DFT results

compound  symmetry  case  measured  method  remark  result
Mg3ZnO4  Imm2  at 8 GPa  -  BEEF-vdW  -  calculated smallest direct gap 3.102 eV
Ga3AlP3Sb  Amm2  -  -  GFN1-xTB (tight binding)  -  lowest optical phonon at the zone centre (negative if imaginary) 34.00 cm⁻¹
Na2HfTeO6  R-3  -  -  HSE06 hybrid DFT  -  density 6.269 g/cm³; mean distance to the nearest neighbour 2.017 Å; lattice constant a 5.502 Å; lattice constant c 13.58 Å; mean distance from the Hf site to its 6 nearest neighbours 2.066 Å
Zr2NbC  P-6m2  -  -  SevenNet-0 (machine-learned potential)  -  bulk modulus 120 GPa
SrO4  P2/m  -  -  r2SCAN meta-GGA  -  energy of formation -0.99 eV/atom
TiTaW2  F-43m  -  -  PET-OMAD-S (machine-learned potential)  -  volume 16.1 Å³/atom
YSc4GaN6  Pmmm  -  -  HISS  -  calculated band gap 1.86 eV
SeIBr  P1  -  -  rVV10  -  highest zone-centre vibration of the computed cell 231.8 cm⁻¹
Mg2Sc2Cd3Zn  P-4m2  -  -  r2SCAN meta-GGA  -  phonon-limited resistivity at 300 K 12.0 μΩ cm
BaSrCu2S2F2  P4mm  +2.4% shear strain between [110] and [001]  -  DFT (PBEsol)  -  static permittivity 13.5
MoZr2C3  P3m1  -  -  PET-OMat-S (machine-learned potential)  -  shear modulus (Hill average) 34.12 GPa; Young's modulus (Hill average) 95.45 GPa; elastic constant C11 219.5 GPa; elastic constant C12 143.5 GPa; elastic constant C13 123.8 GPa; elastic constant C33 197.4 GPa
Sr2MgZn  P4/mmm  [100]–[001] shear strain: +3.38%  -  HSE06 hybrid DFT  -  calculated band gap 0.00 eV
MgPSe2Br  C2/m  -  -  HSE06 hybrid DFT  -  calculated band gap 1.28 eV
Rb2CaPbO4  P2/m  -  -  DFT (PBEsol)  -  volume 16.6 Å³/atom
Cd5MgSe3Te3  P3m1  -  -  r2SCAN meta-GGA  -  hole mass (harmonic mean over directions) 0.305 m_e
ZnInGaSe4  I-4  -  -  r2SCAN meta-GGA  without LO-TO splitting  top optical phonon 258 cm-1
Mo2InSn3  Fmm2  -  -  BEEF-vdW  -  energy of formation 0.13 eV/atom
Ta7Ir  I4/mmm  -  -  HSE06 hybrid DFT  -  lowest optical phonon at the zone centre (negative if imaginary) 110.2 cm⁻¹
β-Si3N4  P6_3/m  biaxial ε∥ = +0.5%, (0001) plane  unstrained Si3N4 (P63/m): volume 10.39 Å³/atom (200 K, diffraction)  DFT-LDA  -  volume 10.3 Å³/atom
HfSn3Zr4P2  Fmmm  -  -  mBEEF  -  energy of formation 0.15 eV/atom
Ag2Al2S3Te  C2  -  -  r2SCAN0  -  volume 23.3 Å³/atom
Li2AgSn  F-43m  -  -  DFT-LDA  -  energy of formation -0.43 eV/atom
Pd3In2Ge  P6/mmm  -  -  DFT-LDA  -  energy of formation -0.36 eV/atom
Cs4KF5  I4  -  -  PET-MAD-S 1.6 (machine-learned potential)  without LO-TO splitting  top optical phonon 200 cm-1
Li2CuVS3Se  Cm  -  -  HSEsol  -  mean electron mass 1.83 m_e
NaPSSe2  Immm  -  -  PET-OMAD-S (machine-learned potential)  -  lowest optical phonon at the zone centre (negative if imaginary) -51.86 cm⁻¹
BaSb2B2O7  R32  -  -  HSE06 hybrid DFT  -  calculated band gap 3.59 eV
MgZrTeO6  P312  -  -  PET-MAD-S 1.6+D3(BJ) (machine-learned potential)  without LO-TO splitting  top optical phonon 681 cm-1
Sc2SeS  R-3m  -  -  PET-OMat-S (machine-learned potential)  -  bulk modulus 87 GPa
InGa3AlAs5  R3m  -  -  DFT (PBEsol)  -  bulk modulus 66 GPa
Ag3Al5  Fmm2  -  -  DFT (PBEsol)  -  bulk modulus 99 GPa
BaLaZn2Sn2  P-3m1  -  -  PET-OMat-S (machine-learned potential)  -  bulk modulus 42 GPa